Computed values

| Formula | Space group | Case | Theory | Remark | Result | measured |
|---|---|---|---|---|---|---|
| SnSi5Ge6 | Cm | +0.5% uniaxial strain parallel to [010] | DFT-PBEsol | - | longest distance from Si to its first shell of neighbours 2.441 Å; mean transverse strain -0.105 % | - |
| MnPtAs | F-43m | - | DFT-r2SCAN | - | theoretical band gap 0.00 eV | - |
| FeI2 | P-3m1 | +2% biaxial strain in the (0001) plane | rev-vdW-DF2 | - | volume 30.8 Å³ per atom | - |
| GeSi3C4 | P3m1 | under biaxial strain of +1.5% in the (0001) plane, other dimensions fixed | HSE06@PBE | - | theoretical smallest direct gap 4.297 eV | - |
| Se | P3_121 | - | r2SCAN+D3(BJ)-ATM | doubtful: it relaxed to a cell whose proportions differ from the given one's by over 8% | theoretical band gap 1.16 eV | band gap 1.8 eV (0 K) |
| InScN2 | P3m1 | at 12 GPa | DFT-PBEsol | without LO-TO splitting | highest zone-center phonon frequency 597 cm⁻¹ | - |
| δ′-NbN | - | +2.4% strain along the [0001] axis, no transverse cell relaxation | DFT-PBEsol | without LO-TO splitting | highest zone-center phonon frequency 627 cm⁻¹ | - |
| Ti2CO2 | I-4m2 | - | DFT (LDA) | - | formation energy -1.94 eV per atom | - |
| VWCO | R3m | - | DFT-PBE | - | density 10.25 g/cm³; mean distance to the nearest neighbour 2.074 Å; lattice constant a 3.080 Å; lattice constant c 15.54 Å; mean distance from the O site to its 6 nearest neighbours 2.385 Å | - |
| GeZrN2 | P-6m2 | - | WC | - | theoretical band gap 0.00 eV | - |
| perovskite-type RbNbO3 | Amm2 | -1.2% uniaxial strain parallel to [001] | PBE0 | - | theoretical smallest direct gap 4.965 eV | - |
| In5P2As3 | R3m | -1.5% biaxial strain in the (11-20) plane | DFT-PBEsol | - | energy relative to the unstrained cell 4.384 meV/atom; mean in-plane stress, positive in tension -1.735 GPa | - |
| Ga3P2As | P-4m2 | +0.75% uniaxial strain along [100] | DFT-PBE | - | theoretical smallest direct gap 1.336 eV | - |
| Ba2SrTi3O9 | Pmm2 | -1.2% uniaxial strain parallel to [001] | DFT-PBE | - | energy relative to the unstrained cell 0.462 meV/atom; uniaxial stress, positive in tension -0.770 GPa | - |
| CsGaS2-mC16 | C2/c | -1.2% biaxial strain in the (001) plane | RPBE | - | volume 35.8 Å³ per atom | unstrained CsGaS2 (C2/c): volume 30.83 Å³/atom (diffraction) |
| In2PAs | P-4m2 | (100) in-plane biaxial strain of -1% | PET-OMat-S (machine-learned potential) | without LO-TO splitting | highest zone-center phonon frequency 287 cm⁻¹ | - |
| BaZnSeTe | R3m | - | PET-OMat-S (machine-learned potential) | - | volume 30.9 Å³ per atom | - |
| InSc3O6 | Pm | at 4 GPa | DFT-r2SCAN | doubtful | hole mass (harmonic mean over directions) 1.392 m_e | - |
| Hf2V2Si3Ge | Pm | - | DFT-r2SCAN | - | volume 15.4 Å³ per atom | - |
| AlIn3P4 | P-43m | +1% uniaxial strain parallel to [110] | DFT-PBEsol | - | lowest optical phonon at the zone centre (negative if imaginary) 64.53 cm⁻¹ | - |
| demicheleite-(I) (BiSI) | - | -3% uniaxial strain parallel to [100] | r2SCAN+D3(BJ) | - | hole mass (harmonic mean over directions) 1.516 m_e; energy relative to the unstrained cell 2.770 meV/atom; uniaxial stress, positive in tension -0.943 GPa | - |
| half-Heusler ScNiBi | F-43m | (001) in-plane biaxial strain of -0.8% | DFT-PBEsol | - | volume 19.3 Å³ per atom | - |
| Sn9Si7 | Cm | +3.6% biaxial strain in the (001) plane | DFT-PBEsol | - | energy relative to the unstrained cell 18.73 meV/atom; mean in-plane stress, positive in tension 2.931 GPa | - |
| Sr2SnZrO6 | Fm-3m | - | DFT-PBE | - | formation energy -2.73 eV per atom | - |